[DFT (PBEsol)] tetragonal CuAlCl4 (cuprous aluminum chloride) [P-42c], +3% shear strain between [001] and [110]: static k value = 4.6
[DFT (PBEsol)] SnSiO4 [P21]: ΔH_f = -2.14 eV atom⁻¹
[r2SCAN meta-GGA] thiospinel iron chromium sulfide (remark: not the ground state): maximum atom-resolved spin moment = 3.412 Bohr magnetons; vs experiment: ordered moment = 3.69 μB (for Fe, at 4 K, by neutron diffraction, on a powder)
[PW91] rhombohedral ordered Cs0.5Na0.5Cl [R-3m], +3% biaxial strain in the (0001) plane: theoretical energy band gap = 4.53 eV
[DFT (PBE)] trigonal InGaAlP3 [P3m1]: mean atomic volume = 22.6 Å³/atom
[MACE-MPA-0 (machine-learned potential)] SnGe4C [P21]: frequency of the lowest Γ-point optical mode (negative values denote imaginary frequencies) = 56.84 cm^-1
[PET-OMat-S (machine-learned potential)] trigonal Fe3Co2Pt [P-3m1], +3.38% shear strain between [11-20] and [0001]: E_strain = 1.186 meV atom⁻¹, shear stress component = 0.970 GPa
[HSE06@PBE] orthorhombic ClF3 (chlorine trifluoride) [Cmc21]: theoretical direct band gap = 4.786 eV
[DFT (PBE)] tetragonal Co4Al3Fe [P4/mmm], +3% biaxial strain in the (100) plane: maximum atom-resolved spin moment = 2.797 Bohr magnetons, E_strain = 15.02 meV atom⁻¹, mean in-plane stress σ_∥ (positive = tensile) = 7.365 GPa
[rVV10] trigonal GeBi3SbTe7 [P3m1], -1.5% biaxial strain in the (0001) plane: mean atomic volume = 33.9 Å³/atom
[DFT (PBEsol)] ZrTiO4 [F-43m] (remark: doubtful): nearest-neighbor distance averaged over all atoms = 1.832 Å
[DFT (PBE)] hexagonal ordered Ta0.8Nb0.2N [P-6m2] (remark: doubtful: it includes the strain energy of another functional's geometry): ΔH_f = -1.16 eV atom⁻¹
[PET-OMat-S (machine-learned potential)] tetragonal SrFeSO2 [P4/mmm]: elastic stiffness c44 = 17.86 GPa, isotropic Poisson ratio (VRH) = 0.308, longitudinal sound velocity v_l (polycrystalline) = 5.490 km s⁻¹, polycrystalline transverse sound velocity = 2.892 km s⁻¹, Θ_D (elastic) = 386.2 K
[SevenNet-0 (machine-learned potential)] Ce2SnSiO8 [I-4m2], +2% biaxial strain in the (110) plane: mean atomic volume = 14.4 Å³/atom
[DFT (PBEsol)] cubic CrHg6 [Fm-3m]: ΔH_f = 0.20 eV atom⁻¹
[DFT (PBEsol)] beta-tridymite silicon dioxide (remark: doubtful): hole effective mass m_h* harmonically averaged over directions = 1.452 m₀